DFT results

We ran Stillinger-Weber (force field) on Zn4Cd2S5Se [R3m] (remark: without LO-TO splitting) and found that its highest phonon wavenumber at q = 0 (without LO–TO splitting) is 454 cm^-1. When TlBaSe6I [P-6m2] is calculated with GGA-PBEsol (remark: doubtful), the electronic density of states near the Fermi level (within about 0.2 eV) is 0.270 states/eV per atom. When VLi3Se2Te2 [Cmm2] is calculated with r²SCAN (remark: without LO-TO splitting), the highest phonon wavenumber at q = 0 (without LO–TO splitting) is 422 cm^-1. We ran PET-OMat-S (machine-learned potential) on ScGa2N3 [Immm] and found that its V/N is 10.4 A^3/atom. We ran r²SCAN on Al5PAs4 [I-4m2] and found that its V/N is 22.4 A^3/atom. We ran r2SCAN-L on ZrN [P-62m] ((0001) biaxial strain, ε = +1.2%) and found that its V/N is 13.5 A^3/atom. In experiments on unstrained ZrN (Fm-3m), the volume is 11.99 Å³/atom (diffraction). When AlSiS [R-3m] (at 1 GPa) is calculated with HSE06+D3(BJ), the theoretical band gap Eg is 1.48 eV. When AuTi4AsO2 [P-6m2] is calculated with DFT-LDA, the V/N is 12.6 A^3/atom. We ran r²SCAN on Hg2Zn2SeTe3 [P3m1] ((10-10) biaxial strain, ε = -1.6%) and found that its theoretical band gap Eg is 0.00 eV. We ran HSE on BaB2PbO6 [R-3] and found that its theoretical band gap Eg is 3.70 eV. We ran PBEsol+U on Mg2CdZnSe4 [Pmm2] (remark: doubtful) and found that its harmonic average of the effective mass of holes over crystal directions is 0.399 m_0. When Al2In2PSbAs2 [Pm] is calculated with PBEsol+D3(BJ)+SOC, the V/N is 25.3 A^3/atom. When Zn3Mg3S2Te4 [P1] is calculated with r2SCAN+rVV10, the electron effective mass m* is 0.19 m_0. When SnPd [P6_3/mmc] (in the AuSn lattice) is calculated with r²SCAN (remark: without LO-TO splitting), the highest phonon wavenumber at q = 0 (without LO–TO splitting) is 179 cm^-1. We ran GGA-PBEsol on AuSr2LiO4 [P4/mmm] and found that its GH is 50.78 GPa, its VRH Young's modulus is 129.7 GPa, its c11 is 241.6 GPa, its c12 is 57.43 GPa and its c13 is 33.21 GPa. We ran DFT-LDA on PbAg2S2 [P-3m1] (remark: without LO-TO splitting) and found that its highest phonon wavenumber at q = 0 (without LO–TO splitting) is 260 cm^-1.